- Sr2CuO2Cl2 (space group I4/mmm), +1% uniaxial strain along [110]: LDA V/N 16.4 Å3/atom [experiment: unstrained Sr2CuO2Cl2 (I4/mmm): volume 17.63 Å³/atom (diffraction)]
- CoGdGe3 (space group No. 65): PET-OMat-S (machine-learned potential) wavenumber of the lowest-lying optical phonon at the Brillouin zone centre (negative if imaginary) 27.79 cm⁻¹
- Ni6Ta7 (space group No. 166): PET-OMat-S (machine-learned potential) Voigt–Reuss–Hill shear modulus 88.53 GPa, modulus of elasticity (Hill average) 231.7 GPa, elastic stiffness c11 327.5 GPa, elastic stiffness c12 141.7 GPa, elastic stiffness c13 133.5 GPa, elastic stiffness c33 340.6 GPa
- Hf2AgCuK2Se6 (space group No. 38): r²SCAN strong-absorption onset (α = 10 μm⁻¹) 2.156 eV, reflectance (589 nm) 31.49 %, refractive index n (λ = 589 nm) 3.515, k at 589 nm 0.369, refractive index n (λ = 193 nm) 1.873, k at 193 nm 1.632
- ZnCo2Zr (space group No. 225): GGA-PBEsol density 8.676 g/cm³, mean NN distance 2.574 Å, unit-cell edge length a 5.945 Å, mean distance d_avg of the 8 nearest atoms from the Zn site 2.574 Å
- TiZrCN (space group P4/mmm): r²SCAN calculated bandgap energy 0.00 eV
- litharge (lead monoxide): HISS electron effective mass m* 0.33 m_e
- Pt5W (space group No. 123), under 4 GPa: rSCAN mean density of states in a window of roughly ±0.2 eV centred on EF 1.133 states/eV per atom
- AlAuF5 (space group No. 85): HSE06+D3(BJ) (remark: doubtful: a missing or small moment may come from starting with too little spin, or none) calculated bandgap energy 0.00 eV
- V2MgO2F8 (space group No. 12): rev-vdW-DF2 formation energy per atom -2.99 eV atom⁻¹
- NbTaBa2O7 (space group No. 38): SevenNet-l3i5 (machine-learned potential) V/N 15.4 Å3/atom
- RbF (rubidium fluoride) (space group No. 160): LDA V/N 20.2 Å3/atom [experiment: RbF (Fm-3m): volume 22.43 Å³/atom (diffraction)]
- Ti2HfS4Se2 (space group No. 164), lattice fixed to that of HfZr2S4Se2: HSEsol strong-absorption onset (α = 10 μm⁻¹) 1.154 eV, reflectance (589 nm) 35.09 %, refractive index n (λ = 589 nm) 3.526, k at 589 nm 1.115, refractive index n (λ = 193 nm) 1.810, k at 193 nm 1.435
- MgPbSrH6 (space group No. 156): HSEsol V/N 12.0 Å3/atom
- C7H5NO5 (space group No. 2), -1.5% isotropic strain within the (001) plane: rVV10 (remark: doubtful) electron effective mass m* 3.35 m_e
- MgSiCo2 (space group No. 225): r²SCAN density 6.322 g/cm³, mean NN distance 2.440 Å, unit-cell edge length a 5.635 Å, mean distance d_avg of the 8 nearest atoms from the Si site 2.440 Å
- HP1-SiS2 (space group P21/c): rev-vdW-DF2 electron effective mass m* 0.56 m_e
- LiAlS2 (lithium aluminum disulfide) (space group No. 160): LDA (remark: without LO-TO splitting) top zone-centre optical mode 509 cm⁻¹
- Mg3TeSe2 (space group No. 71): GGA-PBEsol k at 193 nm 2.656
- Cs6OSe2 (space group No. 164), under 1 GPa: GGA-PBEsol electron effective mass m* 0.32 m_e
- ZnCd3Mg2S6 (space group No. 10): r2SCAN+D3(BJ) calculated bandgap energy 0.75 eV
- Hg4Sr2Ba (space group No. 71), -3% isotropic strain within the (001) plane: MS-B86bl mean density of states in a window of roughly ±0.2 eV centred on EF 0.749 states/eV per atom
- Al4SiC4 (space group No. 186), +1% [0001] uniaxial strain: SevenNet-l3i5 (machine-learned potential) V/N 11.5 Å3/atom [experiment: unstrained Al4SiC4 (P63mc): volume 11.20 Å³/atom (298 K, diffraction)]
- Cu2AgCo3 (space group No. 156): r2SCAN+rVV10 mean density of states in a window of roughly ±0.2 eV centred on EF 0.541 states/eV per atom, spin polarization near the Fermi level -50.40 %, largest single-site spin moment (m_max) 1.964 μB